First-principles data

- orthorhombic Ca<sub>2</sub>GaNi<sub>3</sub>Si<sub>4</sub> (C222), Pd substituting for Ni (PdNi) (4-fold site), site fraction 1/9: HSE ΔE<sub>sub</sub> -0.87 eV
- trigonal Br<sub>6</sub>CsPbTl (P312), (11-20)-oriented surface, slab thickness = 7.5 Å: HSE calculated band gap 2.92 eV
- monoclinic AlIn<sub>2</sub> (C2/c), Cd substituting for Al (CdAl), site fraction 1/8: TASK (remark: doubtful) near-Fermi-level density of states (DOS, window half-width ≈ 0.4 eV) 0.361 states/eV per atom
- monoclinic IrNi<sub>5</sub> (C2/m): GGA-PBEsol smallest interatomic separation 2.470 angstrom
- orthorhombic BaGaPd<sub>2</sub> (Pmmn): optPBE-vdW calculated band gap 0.00 eV
- monoclinic Br<sub>6</sub>Ge<sub>2</sub>Pb (C2/m): DFT-LDA electron band mass 0.37 m₀
- trigonal GaIn<sub>4</sub>N<sub>6</sub>Sc (P3), neutral Ga on the In site (GaIn) (site 1 of 2), supercell of 36 atoms: HSEsol calculated largest energy gap near the Fermi level 1.879 eV, calculated E<sub>LUMO</sub> − E<sub>HOMO</sub> 1.879 eV
- orthorhombic Ag<sub>2</sub>FeLa<sub>5</sub> (Pbam), (010)-oriented surface, slab thickness = 12.2 Å: r²SCAN near-Fermi-level density of states (DOS, window half-width ≈ 0.2 eV) 0.891 states/eV per atom
- Ge8SSe3Te4 (Pm), neutral Te-on-Se antisite (site 2 of 3), 32-atom cell: r²SCAN0 calculated largest energy gap near the Fermi level 1.278 eV, calculated E<sub>LUMO</sub> − E<sub>HOMO</sub> 1.278 eV
- trigonal C<sub>5</sub>NbSi<sub>3</sub>W (P3m1), P substituting for C (PC) (site 4 of 5), site fraction 1/20: WC near-Fermi-level density of states (DOS, window half-width ≈ 0.4 eV) 0.346 states/eV per atom
- AuAsO4 (I-4): HSEsol+SOC electron band mass 1.97 m₀
- tetragonal Cu<sub>2</sub>SiTe<sub>4</sub> (I-42m): GGA-PBEsol elastic modulus C<sub>33</sub> 54.49 GPa, elastic modulus C<sub>44</sub> 12.89 GPa, ν<sub>VRH</sub> 0.381
- tetragonal Ag<sub>6</sub>O<sub>8</sub>SSi (I4<sub>1</sub>/amd), Hg substituting for Ag (HgAg) (5-fold site), site fraction 1/12: AM05 (remark: doubtful: it includes the strain energy of another functional's geometry) ΔE<sub>sub</sub> 0.07 eV
- chalcopyrite ZnSnAs2 (I-42d): HSE calculated largest energy gap near the Fermi level 0.709 eV, calculated E<sub>LUMO</sub> − E<sub>HOMO</sub> 0.709 eV; vs measured: band gap 0.7 eV (polycrystal, thermal gap from Arrhenius slope of high-temperature conductivity)
- cubic Ni<sub>2</sub>O<sub>7</sub>Sc<sub>2</sub> (Fd-3m), Pt substituting for Ni (PtNi), site fraction 1/8: HSE ΔE<sub>sub</sub> 0.54 eV
- trigonal Mo<sub>3</sub>S<sub>6</sub>Te<sub>2</sub>Zr (P3m1): DFT-LDA near-Fermi-level density of states (DOS, window half-width ≈ 0.4 eV) 0.215 states/eV per atom
- monoclinic CaNbO<sub>6</sub>Sr<sub>2</sub> (P2<sub>1</sub>/c), neutral O vacancy defect (VO) (site 1 of 3), supercell of 40 atoms: HSE03 near-Fermi-level density of states (DOS, window half-width ≈ 0.4 eV) 0.623 states/eV per atom
- orthorhombic Co<sub>4</sub>Ge<sub>2</sub>Hf<sub>3</sub>Si<sub>2</sub> (Immm): PET-OMat-S (machine-learned potential) elastic-constant Debye temperature T<sub>D</sub> 433.4 K
- cubic InLi<sub>2</sub>Mg (Fm-3m), (110)-oriented surface, slab thickness = 7.0 Å: PET-OMAD-S (machine-learned potential) E<sub>surf</sub> 0.66 J m⁻²
- PdAgO2 (P2/m): MACE-MPA-0+D3(BJ) (machine-learned potential) ΔE<sub>f</sub> -0.40 eV/atom
- B<sub>2</sub>Fe<sub>4</sub>Nb, (100) slab, approximately 8 Å thick, indexed in the ordered unit cell, with Os on the outermost Fe sites: HSE (remark: doubtful: the cells may be in different spin or electronic states, so their differences needn't come from the stated change) E<sub>vac</sub> − E<sub>F</sub> 5.13 eV
- triclinic MoS<sub>4</sub>Ta (P1), neutral Ta vacancy defect (VTa), vs. pure elements, 36 atoms/cell: HSE06+D3(BJ) (remark: doubtful: it includes the strain energy of another functional's geometry) formation energy 8.24 eV
- InScSr, (100) slab, approximately 7 Å thick, indexed in the ordered unit cell, with Al on the outermost In sites: GGA-PBEsol E<sub>vac</sub> − E<sub>F</sub> 3.21 eV
- tetragonal Li<sub>2</sub>O (P4<sub>2</sub>/mnm), (001)-oriented surface, slab thickness = 13.8 Å: HSE calculated minimum direct band gap 4.484 eV
- LuTlPo2 (R-3m): r²SCAN volume 36.1 Å^3/atom
- rhombohedral BiLa<sub>3</sub>O (R-3m), S substituting for O (SO), site fraction 1/9: MACE-MPA-0 (machine-learned potential) ΔE<sub>sub</sub> 2.96 eV
- rhombohedral Cr<sub>8</sub>Ru<sub>5</sub> (R-3m): HSE calculated band gap 0.00 eV
- orthorhombic BiClO<sub>2</sub>Pb (Cmcm), (110)-oriented surface, slab thickness = 10.2 Å: HSEsol calculated band gap 3.25 eV; vs measured: BiClO2Pb (Cmcm): optical gap 2.45 eV (at an unstated temperature, by diffuse reflectance, on a powder)
- VPt3S3Se5 (Cm), sheet, 1 layer: HSE06+D3(BJ) (remark: doubtful: this k-mesh is coarse for a metal) ionization potential (IP) 5.78 eV
- orthorhombic AgBrCl<sub>2</sub>ILiTl<sub>2</sub> (Pmm2): GGA-PBEsol ΔE<sub>f</sub> -0.94 eV/atom
- La2AsSb (P63/mmc), (11-20) surface, 11.0 Å film: GGA-PBEsol calculated band gap 0.00 eV
- tetragonal Al<sub>5</sub>FeMn<sub>4</sub> (P4/mmm), (101)-oriented surface, slab thickness = 11.0 Å: GGA-PBEsol E<sub>vac</sub> − E<sub>F</sub> 3.97 eV